MACE-MPA-0+D3(BJ) (machine-learned potential) gives POCl3 (Pmn21) (at 1.5 GPa) (remark: doubtful: it relaxed to a cell whose proportions differ from the given one's by over 8%) a volume of 24.9 Å³/atom.

PBEsol predicts that TiAsO<sub>4</sub>F (C2/m, monoclinic) (at the lattice parameters of HfAsO<sub>4</sub>F) has a hole effective mass m<sub>h</sub>* harmonically averaged over directions of 2.674 mₑ.

PBEsol predicts that RbIBr<sub>6</sub> (R-3m, rhombohedral) (at the lattice parameters of RbICl<sub>6</sub>) (remark: doubtful: this method may have relaxed the cell to another structure than the given one) has a R(589 nm) of 87.34 %, a refractive index at 589 nm of 0.441, an extinction coefficient κ (λ = 589 nm) of 3.445, a refractive index at 193 nm of 1.885 and an extinction coefficient κ (λ = 193 nm) of 0.195.

AK13 predicts that Y<sub>3</sub>GaSe<sub>4</sub>S<sub>2</sub> (P1, triclinic) ((001) biaxial strain, ε = +1.2%) has a computed band gap E<sub>g</sub> of 2.54 eV.

r2SCAN predicts that Cu<sub>2</sub>MnI<sub>4</sub> (Fmm2, orthorhombic) (at the lattice parameters of Cu<sub>2</sub>CoI<sub>4</sub>) has a hole effective mass m<sub>h</sub>* harmonically averaged over directions of 0.773 mₑ and a maximum local spin moment of 4.385 μB.

PBEsol predicts that BaFeRhO<sub>6</sub> (P312, trigonal) (remark: doubtful) has a magnetic moment per atom of 0.12 Bohr magnetons per atom.

HSE06 predicts that SnPb2TeO4Br2 (Amm2) has a volume of 20.5 Å³/atom.

r2SCAN predicts that TaNi4 (R-3m) has a bulk elastic modulus of 192 GPa.

MACE-MPA-0 (machine-learned potential) predicts that Pd<sub>9</sub>Ni<sub>2</sub>Se (P4/mmm, tetragonal) (remark: without LO-TO splitting) has a top zone-centre optical mode of 208 1/cm.

r2SCAN gives A15 triniobium aluminide (Pm-3n, cubic) (at a pressure of 4.5 GPa) a computed band gap E<sub>g</sub> of 0.00 eV. Experimentally, Nb3Al (Pm-3n) at ambient pressure has a band gap of 0 eV (a metal, no gap).

HSE06+D3(BJ) predicts that C<sub>5</sub>H<sub>8</sub>NO<sub>3</sub>PS (P2<sub>1</sub>/c, monoclinic) (at a pressure of 1.5 GPa) has a volume of 9.4 Å³/atom. As measured, C5H8NO3PS (P21/c) at ambient pressure has a volume of 10.40 Å³/atom (200 K, diffraction).

rVV10 predicts that C<sub>4</sub>H<sub>7</sub>I<sub>2</sub>NS<sub>2</sub> (Cc, monoclinic) has a computed smallest valence-to-conduction band gap at the same k-point of 2.055 eV.

HISS gives Ta5WTi4 (P4/mmm) (at 3 GPa) a computed band gap E<sub>g</sub> of 0.00 eV.

HSE12 predicts that In<sub>2</sub>Ga<sub>4</sub>P<sub>3</sub>Sb<sub>3</sub> (P3m1, trigonal) (at the lattice parameters of In<sub>2</sub>Al<sub>4</sub>P<sub>3</sub>Sb<sub>3</sub>) has a computed band gap E<sub>g</sub> of 0.00 eV.

EAM (force field) gives Co<sub>7</sub>Pd<sub>2</sub> (P-31m, trigonal) a volume of 12.2 Å³/atom.

r2SCAN predicts that MnTiSb<sub>2</sub> (P-3m1, trigonal) (moments aligned in the same direction) has a mean density of states in a window of roughly ±0.4 eV centred on E<sub>F</sub> of 0.453 states/eV per atom, a degree of spin polarisation around E<sub>F</sub> of 9.35 % and a maximum local spin moment of 3.933 μB.